1. ZrScRh10 in C2/m, #12, [100] axis strained uniaxially by -1.5%: DFT-HSE06 calculated bandgap 0.00 eV
2. Ca2ScAg3 in P4/mmm, #123: WC calculated bandgap 0.00 eV
3. AgInCl4 in I-4, #82, at 6 GPa: r2SCAN+D3(BJ) calculated bandgap 2.57 eV
4. InGa3AsSb3 in Cm, #8: DFT-r2SCAN (remark: without LO-TO splitting) highest phonon wavenumber at q = 0 (without LO–TO splitting) 176 cm^-1
5. H4SnP2F2 in C2/m, #12: RPA@r2SCAN formation energy from the elements -0.65 eV atom⁻¹
6. Y3SnSb4 in Pm-3m, #221: AM05 formation energy from the elements -0.84 eV atom⁻¹
7. Ti3Ru2In3 in P-62m, #189: DFT-PBEsol formation energy from the elements -0.35 eV atom⁻¹
8. Bi2SSe2 in R-3m, #166: r2SCAN+D3(BJ) volume 28.0 A^3/atom
9. ZnTe in P6422, #181, biaxially strained by -1.2% in the (11-20) plane: DD-r2SCANH calculated bandgap 1.37 eV; vs lab value: unstrained ZnTe (F-43m): band gap 2.39 eV (2 K)
10. Cs2HgS2 in I4/mmm, #139: vdW-DF3-opt1 calculated smallest direct gap 2.007 eV
11. MnCoRhSn in Pmmm, #47: DFT-r2SCAN (remark: doubtful: it relaxed to a cell whose proportions differ from the given one's by over 8%) net spin moment 1.32 μB per atom; vs lab value: MnCoRhSn (F-43m): saturation moment per atom 1.208 μB (5 K, SQUID magnetometry)
12. Y2SbO2 in I4/mmm, #139: DFT-PBEsol formation energy from the elements -2.79 eV atom⁻¹
13. MnCo2AgN in P4/mmm, #123: DFT-PBEsol lowest q = 0 optical phonon frequency ν_opt (minus sign if imaginary) 135.2 cm^-1
14. CsRb2KI4 in Cmmm: EV93 reciprocal of the direction-averaged inverse hole effective mass 1.394 m_0
15. Mg3Zn2O5 in I4/mmm, #139: DFT-HSE06 calculated bandgap 4.01 eV
16. PbZnSn2Sb4 in I-4, #82, at 4.5 GPa: DFT (LDA) density of states N(E) averaged over approximately EF ± 0.2 eV 0.512 states/eV per atom